DFT results

1. orthorhombic AgCNS in Pnnm: r2SCAN average volume per atom 20.2 Å³ per atom [measured: volume = 20.16 Å³/atom (diffraction)]
2. CMoV in I-42d: HSE12s average volume per atom 11.5 Å³ per atom
3. As2CdK4 in R-3m: PBEsol average volume per atom 37.5 Å³ per atom [measured: volume = 38.42 Å³/atom (diffraction)]
4. C3Si2 in I-4m2, under 2.5 GPa pressure: PBEsol average volume per atom 9.3 Å³ per atom
5. Ca2RuNi2 in Immm: PET-OMat-S (machine-learned potential) average volume per atom 18.8 Å³ per atom
6. MgYAlGe2 in P3m1: r2SCAN average volume per atom 21.8 Å³ per atom
7. Pb2NiF6 in P-3: r²SCAN+rVV10 average volume per atom 13.2 Å³ per atom
8. HfO2 in Pmn21: PBEsol average volume per atom 11.0 Å³ per atom [measured: HfO2 (P21/c): volume = 11.53 Å³/atom (diffraction)]
9. AsBaBiO6 in P312: r2SCAN average volume per atom 15.5 Å³ per atom
10. HfZrNb2V4Ge4 in I4mm: PBEsol average volume per atom 15.6 Å³ per atom
11. BaCs2H4 in I4/mmm: OFR2 average volume per atom 28.6 Å³ per atom
12. YRh2NiB in P4/mmm, -1% uniaxial strain along [100]: HSE06 average volume per atom 13.7 Å³ per atom
13. BiTeF in P3m1: vdW-DF-cx average volume per atom 24.7 Å³ per atom
14. SrSnTeO6 in P312: PBE0-1/3 average volume per atom 14.4 Å³ per atom
15. Rb2TeS2F4 in C2/m: r²SCAN+D4 average volume per atom 22.2 Å³ per atom
16. Ba2CoAgC in P4/mmm, at 3 GPa: mBEEF average volume per atom 23.8 Å³ per atom
17. Mn2NiPt9 in P-3m1, under biaxial strain of +2.4% in the (0001) plane: HSE06 (remark: doubtful) average volume per atom 15.3 Å³ per atom
18. Sr2ThAg2S5 in C2/m: PBEsol average volume per atom 23.3 Å³ per atom
19. CoIr3Nb4 in I4/mmm: HSE06 average volume per atom 15.2 Å³ per atom
20. Au2CaGa2Sr in P-3m1: r²SCAN+D3(BJ)-ATM+SOC average volume per atom 22.6 Å³ per atom
21. PdSr2 in Fm-3m: rev-vdW-DF2 average volume per atom 33.9 Å³ per atom
22. Mg4SSeTe2 in P3m1: LDA average volume per atom 27.6 Å³ per atom
23. FN2Rb2 in C2/m: optPBE-vdW average volume per atom 22.2 Å³ per atom
24. AlCu2GaO4 in P-3m1, 1/1 SL: PET-MAD-S 1.6 (machine-learned potential) average volume per atom 10.4 Å³ per atom